First-principles data

BaCuTe₂ (space group P4/nmm, #129) (ε_biax = -0.5% in the (001) plane) was studied in r2SCAN meta-GGA, where its D(E) averaged from about 0.2 eV below to about 0.2 eV above EF equals 0.200 states/eV per atom, its strain energy equals 0.408 meV/atom and its avg. in-plane stress (+ = tension) equals -0.475 GPa.

Zn₄SSe₂Te (space group P-4m2, #115) was studied in DFT (PBEsol) (remark: without LO-TO splitting), where its highest phonon wavenumber at q = 0 (without LO–TO splitting) equals 285 cm^-1.

Within DFT (PBEsol), ScB₆As₇ (space group R3, #146) is found to have a CBM effective mass of 0.73 mₑ.

Within DFT-LDA, Sc2GaAlN4 (space group I-4) is found to have a theoretical electronic band gap of 2.64 eV.

Within rVV10, Pb₃CdSSe₃ (space group Imm2, #44) is found to have a volume per atom of 28.2 Å^3/atom.

Within HSE06 hybrid DFT, LiGeNO (space group Pmmn, #59) is found to have a theoretical electronic band gap of 3.35 eV.

SiTe₂ (silicon ditelluride) (space group I-42d, #122) (P = 6 GPa) was studied in HSE06 hybrid DFT, where its volume per atom equals 27.5 Å^3/atom.

Experiment gives unstrained Pt7Cu (Fm-3m) a volume of 14.77 Å³/atom (diffraction). Within MEAM (force field), Pt7Cu (space group Fm-3m) (+2% uniaxial strain along [111]) is found to have a volume per atom of 14.8 Å^3/atom.

CuCo₂Sn₂ (space group Pmma, #51) (ε_biax = +1.6% in the (100) plane) was studied in DFT (PBEsol), where its volume per atom equals 15.2 Å^3/atom.

Within r2SCAN meta-GGA, Sn₂Ge₅Te₇ (space group R-3m, #166) ([0001] axis strained uniaxially by -2%) is found to have a strain averaged over the two transverse directions of 0.583 %.

Ta3NbRu2 (space group C2/m) was studied in DFT (PBEsol), where its volume per atom equals 16.2 Å^3/atom.

Within HSE06 hybrid DFT, KRhF₆ (space group R-3, #148) is found to have a magnetic moment of 0.25 Bohr magnetons per atom.

Within rev-vdW-DF2, GaBr₂ (gallium dibromide) (space group Cm, #8) is found to have a volume per atom of 32.8 Å^3/atom.

Within rVV10, C₈H₄As₂ (space group P2₁/c, #14) (P = 1.5 GPa) is found to have a D(E) averaged from about 0.4 eV below to about 0.4 eV above EF of 0.040 states/eV per atom.

A two-dimensional (2D) nanosheet of NbWTe₄ (uniaxial ΔL/L0 = +0.5% along the in-plane direction orthogonal to a shortest lattice vector) was studied in r2SCAN meta-GGA, where its lattice parameter a equals 3.622 Å, its lattice parameter b equals 6.304 Å, its mean nearest-neighbour distance equals 2.747 Å, its thickness d from the bottommost to the topmost atom equals 3.771 Å, its min. Nb–1NN distance equals 2.785 Å and its longest Nb bond length in the first coordination shell equals 2.832 Å.

Within PET-OMat-S (machine-learned potential), Cu₃Ag (space group Pmmn, #59) is found to have a volume per atom of 13.3 Å^3/atom.

Within DFT (PBEsol), La₂Mg₅Zn₃ (space group C2, #5) is found to have a ΔEf of -0.05 eV per atom.

In the lab, SnO2 (P42/mnm) shows an electron mass of 0.3 m_e (density-of-states). Within optB88-vdW, anatase-type SnO2 (space group I41/amd) is found to have a CBM effective mass of 0.18 mₑ.

VPt₃Se₆Te₂ (space group P3m1, #156) was studied in rev-vdW-DF2, where its density equals 8.653 g/cm^3, its mean nearest-neighbour distance equals 2.582 Å, its lattice parameter a equals 3.808 Å, its unit cell dimension c equals 20.86 Å and its avg. NN distance at the V site (6 neighbors) equals 2.581 Å.

Within MACE-MPA-0 (machine-learned potential), SnHg₃S₄ (space group P-43m, #215) is found to have a lowest zone-centre optic mode frequency (negative when imaginary) of 15.57 cm^-1.

In₅Zn (space group Pmma, #51) was studied in r2SCAN meta-GGA, where its ΔEf equals 0.05 eV per atom.

Cs₂Rb₂Mg₄Sb₃As (space group I4mm, #107) (lattice fixed to that of Cs₂K₂Mg₄Sb₃As) was studied in r2SCAN meta-GGA, where its compression modulus equals 23 GPa.

Within MACE-MPA-0 (machine-learned potential), Zn7Cu (space group Fmmm) is found to have a G_VRH of 19.01 GPa, an E_Hill of 52.38 GPa, a Poisson's ratio (Voigt–Reuss–Hill average) of 0.378, an isotropic aggregate VP of 3.573 km/s, a shear sound speed (polycrystalline) of 1.585 km/s and a Debye temperature derived from elastic moduli of 219.4 K.

C₅H₅ClIP (space group P2₁/m, #11) was studied in rVV10 (remark: doubtful), where its harmonic average of the effective mass of holes over crystal directions equals 2.050 mₑ.